| Compound | Space group | Case | Method | Remark | Result | observed |
|---|---|---|---|---|---|---|
| monoclinic Be₂Si₂PAs₃ | C2, No. 5 | - | DFT-LDA | - | computed maximum gap around the Fermi energy 0.909 eV; computed energy separation between the highest filled and lowest empty states 0.909 eV | - |
| monoclinic Si₂SSe₃ | Cm, No. 8 | Sb dopant on a Si site (SbSi), 12.5% Sb-doped | r2SCAN+D3(BJ) | - | computed maximum gap around the Fermi energy 0.838 eV; computed energy separation between the highest filled and lowest empty states 0.000 eV | - |
| wurtzite-stannite Cu2ZnGeS4 | Pmn21 | Te substituting for S (site 2 of 3), 1 in 16 | r²SCAN | - | computed maximum gap around the Fermi energy 0.675 eV; computed energy separation between the highest filled and lowest empty states 0.675 eV | undoped Cu2ZnGeS4 (wurtz-stannite, Pmn21): band gap 2.25 eV (direct) |
| Ga4B3As7 | Cm | - | r²SCAN | - | computed maximum gap around the Fermi energy 0.461 eV; computed energy separation between the highest filled and lowest empty states 0.461 eV | - |
| tetragonal HfSiO₄ (hafnium orthosilicate) | I4₁/amd, No. 141 | - | LMBJ | - | computed maximum gap around the Fermi energy 7.279 eV; computed energy separation between the highest filled and lowest empty states 7.279 eV | HfSiO4 (amorphous): band gap 6.0 eV |
| monoclinic InGa₄Al₃N₈ | Pm, No. 6 | O dopant on a N site (ON) (site 3 of 8), 1-in-16 replacement | DFT-LDA | - | computed maximum gap around the Fermi energy 1.621 eV; computed energy separation between the highest filled and lowest empty states 0.000 eV | - |
| ZnSeO3 | Pnma | P substituting for O (1-fold site), 4.17% P | HSE | doubtful | computed maximum gap around the Fermi energy 1.838 eV | - |
| orthorhombic LaAlO₃ (LAO) | Imma, No. 74 | Ge dopant on an Al site (GeAl), 12.5% Ge-doped | optB88-vdW | - | computed maximum gap around the Fermi energy 3.701 eV; computed energy separation between the highest filled and lowest empty states 0.000 eV | undoped LaAlO3 (R-3c): band gap 5.6 eV (single crystal, optical measurement) |
| rhombohedral NaSr₂TlCl₆ | R3, No. 146 | In dopant on a Tl site (InTl), 1-in-4 replacement | DD-r2SCANH | - | computed maximum gap around the Fermi energy 6.428 eV; computed energy separation between the highest filled and lowest empty states 6.428 eV | - |
| GaAlBP3 | P3m1 | As substituting for P (next to 1 B), 1 in 27 | HSE | - | computed maximum gap around the Fermi energy 1.671 eV; computed energy separation between the highest filled and lowest empty states 1.671 eV | - |
| monoclinic Ca₆S₅ | C2/m, No. 12 | Sb dopant on a S site (SbS) (site 3 of 3), 1-in-15 replacement | HSE | doubtful: the result may have an error that comes from the set-up or the analysis | computed maximum gap around the Fermi energy 0.558 eV | - |
| K2SiAs2 | Ibam | neutral Ne interstitial, 30-atom cell | DD-RSH-CAM | - | computed maximum gap around the Fermi energy 2.147 eV; computed energy separation between the highest filled and lowest empty states 2.147 eV | - |